Calculated properties

* HfMoZr4N6 in Pm, +2.4% uniaxial strain along [001]: HISS+SOC computed energy gap 0.00 eV
* monoclinic SnCdO$_2$ in P2$_1$/m, monoclinic: HSE06@PBE computed energy gap 1.16 eV
* monoclinic C$_{14}$H$_{10}$N$_4$S$_4$ in C2/m, monoclinic, uniaxial strain ∥ [001]: -2.4%: r2SCAN+D3(BJ) computed energy gap 0.00 eV
* trigonal SnZrS$_3$Te in P3m1, trigonal: DFT-LDA computed energy gap 0.00 eV
* tetragonal Rh$_2$ZnAuBi$_8$ in I4/mmm, tetragonal: r2SCAN meta-GGA computed energy gap 0.00 eV
* delafossite copper scandium oxide in R$\bar{3}$m, rhombohedral: PBEsol+U computed energy gap 2.82 eV [observed: optical gap 3.88 eV (3-layer polytype, powder, UV-vis absorption spectra)]
* AlGa3Ge4O14 in P1: HSE06 hybrid DFT computed energy gap 4.90 eV
* orthorhombic WCuAl in Imma, orthorhombic: DFT-LDA computed energy gap 0.00 eV
* TaV2Rh3Ni6 in C2/m: HSE06 hybrid DFT computed energy gap 0.00 eV
* cubic zinc gallium selenide in Fd$\bar{3}$m, cubic: HSE06 hybrid DFT computed energy gap 1.35 eV [observed: ZnGa2Se4 (phase not stated): band gap 2.2 eV (298 K, approximate)]
* monoclinic C$_2$H$_6$Zn in P2$_1$/c, monoclinic, pressure: 8 GPa: evGW@r2SCAN computed energy gap 6.23 eV
* monoclinic ordered Hf$_{0.5}$Ti$_{0.5}$NbO$_4$ in P2/m, monoclinic: vdW-DF2 computed energy gap 0.00 eV
* monoclinic C$_2$N$_4$O$_4$Se$_3$ in C2/c, monoclinic: r2SCANh computed energy gap 1.81 eV
* orthorhombic ordered CaAl$_{1.5}$Ga$_{2.5}$ in Amm2, orthorhombic: r2SCAN meta-GGA computed energy gap 0.00 eV
* cubic W$_3$Pt in Pm$\bar{3}$n, cubic, +2% biaxial (001) strain at constant perpendicular cell length: HSE06 hybrid DFT computed energy gap 0.00 eV
* tetragonal PtNi$_2$Cu$_2$Al$_5$ in P4mm, tetragonal: HSE06 hybrid DFT computed energy gap 0.00 eV